DFT results

We ran HSEsol on AuNaSe2 in P4/mbm and found that its enthalpy of formation is -0.52 eV/atom. We ran PBE on ScTe in Cmcm and found that its enthalpy of formation is -1.11 eV/atom. When InBiCs2I6 in I4/m is calculated with r2SCAN, the ρ is 4.56 g/cm³, the formation energy ΔE_cp relative to the most competing phases is 26 meV per atom and the E_coh is 2.42 eV/atom. We ran r2SCAN on Ni16Pa6Si7 in Fm-3m and found that its ρ is 10.27 g/cm³, its formation energy ΔE_cp relative to the most competing phases is 55 meV per atom, its E_coh is 5.61 eV/atom and its N(E_F) is 0.41 per eV per atom. We ran PBE on NiVB in Cmcm and found that its shear elastic modulus is 150.7 GPa and its tensile modulus is 374 GPa. When ZnSrO2 in Pnma is calculated with PBE, the magnetic moment per atom is 0.00 μB/atom. When GaZnNi2 in P4/mmm is calculated with r2SCAN, the bulk modulus is 173 GPa. We ran r2SCAN on In2SrSe4 in I422 and found that its enthalpy of formation is -1.17 eV/atom. We ran r2SCAN on Co4La in I4/mmm and found that its maximum on-site magnetic moment is 1.96 μB, its net magnetization is 0.97 T, its magnitude of the spin polarisation P at the Fermi energy is 50 % and its ferromagnetic stabilization energy relative to the lowest competing magnetic order is 45.8 meV per magnetic atom. When Gd(OH)3 in P21 is calculated with r2SCAN+rVV10, the maximum on-site magnetic moment is 6.89 μB, the net magnetization is 0.00 T and the ferromagnetic stabilization energy relative to the lowest competing magnetic order is -1 meV per magnetic atom. In the lab, Gd(OH)3 (P63/m) shows a saturation moment per atom of 0.9986 μB (powder, in a saturating field, 2 K, SQUID magnetisation). We ran r2SCAN+rVV10 on Y2Sr2As3Cl in R-3m and found that its magnetic moment per atom is 0.00 μB/atom. We ran r2SCAN+U on CoCrO4H2 in Fdd2 and found that its enthalpy of formation is -1.54 eV/atom. We ran r2SCAN on Ti9Be4B8Te3 in P-62m and found that its bulk modulus is 164 GPa. We ran PBEsol+DMFT at 600 K with a fixed double counting, paramagnetic on CoNiKSe2 in C222 (double counting: fixed, kelvin: 600) and found that its band gap of the paramagnetic state from DMFT is 0.0 eV, its DMFT mass enhancement is 3.1, its Sommerfeld constant per formula unit calculated within DMFT is 53.3 mJ/(mol K²), its largest long-lived local moment of the paramagnet along a single axis from dynamical mean-field theory is 1.5 μB and its highest DMFT-calculated instantaneous local moment along the quantization axis is 1.90 μB. When hexagonal NiCsF3 is calculated with r2SCAN+rVV10 (remark: the magnetic order is undecided), the magnetic moment per atom is 0.40 μB/atom. When NiCsF3 (phase not stated) is measured, the saturation moment per atom is 0.12 μB (4.2 K, not the form ordering near 2.7 K). When NaBi3O6 in C2/m is calculated with rev-vdW-DF2, the enthalpy of formation is -1.13 eV/atom. We ran r2SCAN+rVV10 on MnCrS2Cl in Pnma and found that its maximum on-site magnetic moment is 4.07 μB, its net magnetization is 0.00 T and its ferromagnetic stabilization energy relative to the lowest competing magnetic order is -29 meV per magnetic atom. When Be2AcLuSi2 in P6_3/mmc is calculated with r2SCAN, the magnetic moment per atom is 0.15 μB/atom. We ran r2SCAN+rVV10 on InTlCs2Te4 in I-42m and found that its shear elastic modulus is 11 GPa and its tensile modulus is 28 GPa. We ran r2SCAN+rVV10 on FeMnCsS3 in C222_1 and found that its volume is 25.5 Å3/atom. We ran r2SCAN on SnMnCs2Te4 in I-42m and found that its enthalpy of formation is -0.82 eV/atom. We ran r2SCAN+U on Cr3AlMg2O8 in R-3m and found that its magnetic moment per atom is 0.00 μB/atom. We ran r2SCAN+rVV10 on PaOF3 in P3 and found that its enthalpy of formation is -3.94 eV/atom. We ran r2SCAN+U on MoAlO4 in P-42_1m and found that its ρ is 5.14 g/cm³. We ran PBE on NaH2F3 in Cmcm and found that its magnetic moment per atom is 0.00 μB/atom. When Li8Zr2N5 in Imm2 is calculated with r2SCAN, the enthalpy of formation is -0.85 eV/atom. When SrGe2Br4 in P-3m1 is calculated with HSE06, the computed VBM–CBM gap is 0.24 eV. We ran r2SCAN on MoTaSr2O6 in P4/mbm and found that its enthalpy of formation is -2.95 eV/atom. When MoTi3 in Fm-3m is calculated with r2SCAN, the magnetic moment per atom is 0.67 μB/atom. When RhTh in Pnma is calculated with r2SCAN, the enthalpy of formation is -0.97 eV/atom. In the lab, RhTh (orthorhombic, Cmcm) shows a formation enthalpy of -232.6 kJ/mol, or -1.205 eV/atom (298 K). When Na5SbS4 in Cmc2_1 is calculated with r2SCAN, the magnetic moment per atom is 0.00 μB/atom. When InY in P4/mmm is calculated with r2SCAN, the bulk modulus is 62 GPa.